Calculated properties

[HSE06@PBE] rhombohedral ZnHfO₃ (R3c, #161): theoretical band gap = 5.4 eV
[rSCAN] Pb2ZrSnO6 (P4/mmm): theoretical band gap = 2.9 eV
[SevenNet-0 (machine-learned potential)] tetragonal BaSrZr₂O₆ (P4/mmm, #123), (001) plane strained biaxially by -1.5%: energy relative to the unstrained cell = 7.478 meV/atom, mean in-plane stress, positive in tension = -5.452 GPa
[r2SCAN] tetragonal Al₃As₂Sb (I4̄m2, #119): theoretical band gap = 1.5 eV
[PET-OMat-S (machine-learned potential)] rhombohedral Hf₂W₂C₃ (R3̄m, #166), [0001] axis strained uniaxially by +1.5%: volume = 13 Å³ per atom
[LDA] Ta3NbC4 (C2/m), +1% biaxial strain in the (001) plane: density of states within about 0.2 eV of the Fermi level = 0.332 states/eV per atom, energy relative to the unstrained cell = 5.102 meV/atom, mean in-plane stress, positive in tension = 7.341 GPa
[PBE+D3(BJ)] orthorhombic CdPb₂CuO₄ (Pmm2, #25), at p = 6 GPa: magnetic moment = 0.1 μB per atom
[PBE] hexagonal NiS, [11̄00] axis strained uniaxially by +0.75%: volume = 13 Å³ per atom; vs expt.: unstrained NiS (P63/mmc): volume = 13.71 Å³/atom (300 K, diffraction)
[PBE] monoclinic Pt₈GeSi₇ (Pm, #6), (001) plane strained biaxially by -1.2%: theoretical band gap = 0.0 eV
[PBEsol] Mn3Ag2Al5 (P4/mmm) (remark: doubtful): lattice constant c = 18.09 Å
[PBEsol] cubic W₄GaSe₈ (F4̄3m, #216): density = 9.215 g/cm³, mean distance to the nearest neighbour = 2.448 Å, lattice constant a = 10.12 Å, mean distance from the W site to its 9 nearest neighbours = 2.680 Å
[CHGNet 0.3.0+D3(BJ) (machine-learned potential)] orthorhombic BPS₄ (I222, #23), (001) plane strained biaxially by +2.4% (remark: doubtful: it relaxed to a cell whose proportions differ from the given one's by over 8%): volume = 20 Å³ per atom; vs expt.: unstrained BPS4 (I222): volume = 22.15 Å³/atom (diffraction)
[PBE] CrNbSe4, sheet: work function = 5.2 eV
[PET-MAD-S 1.6 (machine-learned potential)] monoclinic AuGaPAs (Pm, #6): shear modulus (Hill average) = 19.69 GPa, Young's modulus (Hill average) = 54.23 GPa, Poisson's ratio (Hill average) = 0.377, longitudinal speed of sound in a polycrystal = 3.756 km/s, transverse speed of sound in a polycrystal = 1.668 km/s, elastic Debye temperature = 200.4 K
[LDA] Cs2O (R-3m) (remark: doubtful): mean electronic relative permittivity = 4.814
[WC] cubic ScRuZn₂ (Fm3̄m, #225): density of states within about 0.2 eV of the Fermi level = 1.088 states/eV per atom, mean Fermi velocity = 3.300 10⁵ m/s